crystal	symmetry	theory	volume [Å³ per atom]	observed
monoclinic La2NbO5	C2/m, monoclinic	HSE06 hybrid DFT	15	-
trigonal silicon arsenide (SiAs)	P-3m1, trigonal	r2SCAN+D4	23	-
monoclinic WAg8Ge7Si8P24	Cm, monoclinic	r2SCAN meta-GGA	20	-
tetragonal Ag2GaAlS4	I-4, tetragonal	r2SCANh	21	-
rhombohedral WIr4	R-3m, rhombohedral	r2SCAN meta-GGA	15	-
chalcopyrite BeSiSb2	-	HSEsol	24	-
monoclinic Ba3Ca2Si2N6	C2/c, monoclinic	r2SCAN meta-GGA	17	-
cubic Ni16InTi7O32	P-43m, cubic	HSE06 hybrid DFT	10	-
cubic Ne63Li	Fm-3m, cubic	rev-vdW-DF2	24	-
O3-sodium chromite	-	r2SCAN+U	10	-
ScAg2In	Fm-3m	r2SCAN meta-GGA	19	volume 18.97 Å³/atom (diffraction)
hexagonal Nb7Ru6B8	P6/m, hexagonal	r2SCAN meta-GGA	12	-
cubic MgCd24Be7Se32	P-43m, cubic	r2SCAN+rVV10	25	-
cubic Gd3InO	Pm-3m, cubic	r2SCAN meta-GGA	23	-
monoclinic magnesium thiochromite (MgCr2S4)	C2/m, monoclinic	r2SCAN meta-GGA	18	-
orthorhombic Y5Al2O2	Imma, orthorhombic	DFT (PBEsol)	22	-